DFT results

[r2SCAN] Cl6 Rb3 Ti1 (R-3): average volume per atom = 32.0 A^3/atom
[PBEsol] As1 Mn1 Ru2 (Fm-3m): average volume per atom = 13.2 A^3/atom
[PBEsol] Ag2CuVTe4 (P-42m): average volume per atom = 28.4 A^3/atom
[PBEsol] Sc6 Te5 (C2/m): average volume per atom = 24.8 A^3/atom
[HSE06] aluminium nitride (F-43m): average volume per atom = 10.4 A^3/atom; vs experiment: AlN (P63mc): volume = 10.43 Å³/atom (diffraction)
[PET-OMAD-S+D3(BJ) (machine-learned potential)] niobia (Pmmn): average volume per atom = 13.8 A^3/atom; vs experiment: Nb2O5 (C2/c): volume = 11.91 Å³/atom (diffraction)
[HSE06] Cu2 Hf1 S2 Se1 (C2/m): average volume per atom = 20.3 A^3/atom
[PET-MAD-S 1.6 (machine-learned potential)] Ca2ZnNAs (P21/m): average volume per atom = 19.5 A^3/atom
[HSE06] Cr3 Ta4 (P6/mmm): average volume per atom = 15.2 A^3/atom
[LDA] B1 P1 Si2 (I-42d): average volume per atom = 15.0 A^3/atom
[PBEsol] Sc1 Te2 Y2 (P4/mbm): average volume per atom = 25.5 A^3/atom
[PBEsol] Ag3 Li4 (I4/mmm) (remark: doubtful: it relaxed to a cell whose proportions differ from the given one's by over 8%): average volume per atom = 15.3 A^3/atom
[HSE06] scheelite-type lead molybdenum oxide: average volume per atom = 15.1 A^3/atom; vs experiment: volume = 14.88 Å³/atom (diffraction)
[PBEsol] Hg2Zn2STe3 (Cm): average volume per atom = 28.7 A^3/atom
[MACE-MPA-0 (machine-learned potential)] Ba2 Hf1 O1 S3 (Immm): average volume per atom = 24.4 A^3/atom
[SevenNet-l3i5 (machine-learned potential)] WNi2Cu (P4/mmm): average volume per atom = 12.4 A^3/atom
[PBEsol] Al1 Cu4 Ga2 In1 Pd4 Zr4 (I-42m): average volume per atom = 15.8 A^3/atom
[r2SCAN+D3(BJ)] Se8 V3 W1 (Cm): average volume per atom = 20.2 A^3/atom
[r2SCAN] Mg3Ga (R-3m): average volume per atom = 20.0 A^3/atom
[SevenNet-l3i5 (machine-learned potential)] Ga2GeO5 (Cmcm): average volume per atom = 11.2 A^3/atom
[optPBE-vdW] SiSb2Te4 (R-3m): average volume per atom = 32.0 A^3/atom
[MS-B86bl] IrNi (I41/amd): average volume per atom = 12.2 A^3/atom
[r2SCAN] Sc2CrC2 (C2/m): average volume per atom = 13.4 A^3/atom
[PBEsol] S1 Se1 Sn4 Te2 (P4mm): average volume per atom = 28.2 A^3/atom
[SevenNet-l3i5 (machine-learned potential)] Co1 Ru3 (P6_3/mmc): average volume per atom = 13.2 A^3/atom
[HSE06] Al3 Co1 Hf1 Ni2 Zr2 (Amm2): average volume per atom = 15.6 A^3/atom
[MACE-MPA-0 (machine-learned potential)] Au1 Mg4 O5 (I4/m): average volume per atom = 10.6 A^3/atom
[r2SCAN+SOC] Ge2 La1 Rh1 Zn1 (I-4m2): average volume per atom = 18.9 A^3/atom
[PET-OMat-S (machine-learned potential)] B1 C1 Co1 La1 (P4/nmm): average volume per atom = 13.7 A^3/atom
[r2SCAN+rVV10] Ge1 O4 Sn2 Zn1 (Pm): average volume per atom = 16.9 A^3/atom
[MACE-MPA-0 (machine-learned potential)] HfTiNi2 (P21/m): average volume per atom = 15.1 A^3/atom
[r2SCAN] Cu1 Ga1 Se3 Zr1 (Cmcm): average volume per atom = 22.1 A^3/atom